Simulation summary

Within PET-OMat-S (machine-learned potential), VNCl in Cmmm (at 6 GPa) is found to have a volume of 13.1 Å³ per atom. Zr2NbV2Re in C2/m (-1.5% biaxial strain in the (010) plane) was studied in GGA-PBE, where its DOS near EF (about ±0.2 eV) equals 1.107 states/eV per atom, its strain-induced change in total energy equals 6.025 meV atom⁻¹ and its average in-plane stress (tensile positive) equals -3.736 GPa. ordered PbGe0.5Si0.5O4 in Pmmm was studied in GGA-PBE, where its formation energy from the elements equals -1.31 eV per atom. Mo2Co in Fm-3m was studied in GGA-PBE (remark: not the ground state; doubtful), where its largest local magnetic moment (spin contribution) equals 0.265 Bohr magnetons. Within GGA-PBE, LaSn3 (lanthanum tristannide) in Pm-3m (on the lattice of LaPb3) is found to have a DOS near EF (about ±0.2 eV) of 0.688 states/eV per atom, an arithmetic mean of the Voigt and Reuss shear moduli of 17.71 GPa, an E_VRH of 45.32 GPa, a C11 of 51.96 GPa, a C12 of 25.40 GPa and a C44 of 21.48 GPa. Experiment gives unstrained LaSn3 (Pm-3m) a Young's modulus of 64 GPa (nanoindentation), a C11 of 70.5 GPa (295 K, inelastic neutron scattering), a C12 of 42 GPa (295 K, inelastic neutron scattering) and a C44 of 33.5 GPa (295 K, inelastic neutron scattering). Cd4S2SeTe in P3m1 was studied in PET-OMat-S (machine-learned potential) (remark: without LO-TO splitting), where its maximum zone-center phonon frequency (no LO-TO splitting) equals 270 1/cm. Within GGA-PBE, B20 cobalt monosilicide in P213 (+2.4% biaxial strain in the (111) plane) is found to have a strain-induced change in total energy of 15.77 meV atom⁻¹ and an average in-plane stress (tensile positive) of 9.136 GPa. A sheet of TaSnSe2S2 was studied in PW91, where its DOS near EF (about ±0.2 eV) equals 0.365 states/eV per atom. Within MACE-MPA-0 (machine-learned potential), Ni4CuAl5 in P-6m2 is found to have a volume of 12.6 Å³ per atom. Within LDA, CdI2-type magnesium iodide in P-3m1 (+1.6% biaxial strain in the (0001) plane, other dimensions held) is found to have a calculated smallest valence-to-conduction band gap at the same k-point of 3.244 eV. In3Al4P3As4 in R3m (at 3 GPa) was studied in GGA-PBEsol, where its unit-cell edge length a equals 4.020 Å, its c-axis lattice parameter equals 69.14 Å, its density ρ equals 4.351 g/cm^3, its average nearest-neighbor distance ⟨dNN⟩ equals 2.447 Å, its shortest center-to-vertex distance in the Al coordination polyhedron equals 2.412 Å and its longest Al–neighbour distance in the first coordination sphere equals 2.449 Å. Within HSE, In2V2O3S3 in C2 (spins alternating (010) planes) is found to have a net magnetic moment μ of 0.00 μB per atom. Zr2MnGeSi3 in Cmcm was studied in GGA-PBE, where its unit-cell edge length a equals 3.710 Å, its b equals 33.67 Å and its c-axis lattice parameter equals 3.693 Å. TiSnSe4 in P3m1 (P3m1 order with 0% unlike pairs) was studied in HSE, where its calculated bandgap equals 0.72 eV. Pb3Si3N8 in Pm was studied in r²SCAN (remark: doubtful), where its hole effective mass (harmonic mean over directions) equals 1.784 m0. Within GGA-PBEsol, FeS (iron(II) sulfide) in P63/mmc is found to have a DOS near EF (about ±0.2 eV) of 1.056 states/eV per atom and a Fermi-surface average of vF of 2.647 10⁵ m/s. A sheet of GeS was studied in GLLB-SC, where its calculated smallest valence-to-conduction band gap at the same k-point equals 3.264 eV. Within MACE-MPA-0 (machine-learned potential), Cu2Sc3GaO8 in R-3m (+3% biaxial strain in the (11-20) plane) is found to have a volume of 12.3 Å³ per atom. ordered Sn0.125Ge0.125Si0.75 in P-42m (at 1.5 GPa) was studied in GGA-PBE (remark: doubtful: the gap is so narrow that the bands may be crossed or inverted), where its calculated smallest valence-to-conduction band gap at the same k-point equals 0.113 eV. Ti2N (dititanium nitride) in P-3m1 was studied in GGA-PBEsol, where its volume equals 12.1 Å³ per atom. In experiments on Ti2N (I41/amd), the volume is 12.58 Å³/atom (diffraction). high tridymite (silica) (+1.6% biaxial strain in the (10-10) plane) was studied in BKS (force field), where its strain-induced change in total energy equals 6.628 meV atom⁻¹ and its average in-plane stress (tensile positive) equals 3.909 GPa. Within GGA-PBEsol, a sheet of NiClBr is found to have a unit-cell edge length a of 3.513 Å, an average nearest-neighbor distance ⟨dNN⟩ of 2.413 Å and a thickness excluding van der Waals radii of 2.671 Å. Within GGA-PBE, Cs2Na2PBr in P4mm is found to have a unit-cell edge length a of 5.173 Å, a c-axis lattice parameter of 8.235 Å, a density ρ of 3.185 g/cm^3 and an average nearest-neighbor distance ⟨dNN⟩ of 3.213 Å. BeSc2P2S in P-6m2 (at 1.5 GPa) was studied in revPBE, where its calculated bandgap equals 0.37 eV.